tetragonal YMnAl [P4/nmm, no. 129] / PET-OMat-S (machine-learned potential) (remark: without LO-TO splitting) / top optical phonon 324 cm-1
rhombohedral Pb₂SeTe [R3̄m, no. 166], +2% (0001) biaxial strain, out-of-plane dimension fixed / PBEsol (remark: without LO-TO splitting) / top optical phonon 116 cm-1
alpha-AlF₃, +1% (0001) biaxial strain / PBEsol (remark: without LO-TO splitting) / top optical phonon 696 cm-1
rhombohedral TlBiS₂ [R3̄m, no. 166] / SevenNet-l3i5 (machine-learned potential) (remark: without LO-TO splitting) / top optical phonon 225 cm-1
hexagonal HfN [P6₃/mmc, no. 194] / r2SCAN (remark: without LO-TO splitting) / top optical phonon 656 cm-1
trigonal CdZnSSe [P3m1, no. 156] / PET-OMAD-S (machine-learned potential) (remark: without LO-TO splitting) / top optical phonon 275 cm-1
orthorhombic BaSi [Cmcm, no. 63], at p = 1 GPa / PBE (remark: without LO-TO splitting) / top optical phonon 333 cm-1
MgCl₂, sheet / PET-OMat-S+D3(BJ) (machine-learned potential) (remark: without LO-TO splitting) / top optical phonon 387 cm-1
hexagonal MoSSe [P6̄m2, no. 187], -1% (0001) biaxial strain / GFN1-xTB (tight binding) (remark: doubtful: it relaxed to a cell whose proportions differ from the given one's by over 8%; without LO-TO splitting) / top optical phonon 396 cm-1; vs experiment: MoSSe (P3m1): highest zone-centre phonon = 442 cm⁻¹ (film, 1 layer, 10 K, Raman)
hieratite (K₂SiF₆), uniaxial strain ε = +1.5% along [111] / r2SCAN (remark: without LO-TO splitting) / top optical phonon 734 cm-1; vs experiment: unstrained K2SiF6 (cubic, Fm-3m): highest zone-centre phonon = 722 cm⁻¹ (powder, infrared and INS)
FeSe, sheet, under an in-plane biaxial strain of -2% / PBEsol (remark: doubtful; without LO-TO splitting) / top optical phonon 363 cm-1
chalcopyrite MgSiN₂, -2.4% (001) biaxial strain / CHGNet 0.3.0 (machine-learned potential) (remark: without LO-TO splitting) / top optical phonon 757 cm-1; vs experiment: unstrained MgSiN2 (wurtzite-derived orthorhombic, Pna21): highest zone-centre phonon = 1026 cm⁻¹ (powder, Raman)
trigonal AlBN₂ [P3m1, no. 156], at p = 10 GPa / PBE (remark: without LO-TO splitting) / top optical phonon 1162 cm-1
monoclinic RbBiO₂ [C2/c, no. 15] / AM05 (remark: without LO-TO splitting) / top optical phonon 509 cm-1
hexagonal Li₃N [P6/mmm, no. 191] / PBEsol (remark: without LO-TO splitting) / top optical phonon 687 cm-1
LiAg2Pb [Fm-3m], on the lattice of LiAg2Sn / PET-MAD-S 1.6 (machine-learned potential) (remark: without LO-TO splitting) / top optical phonon 263 cm-1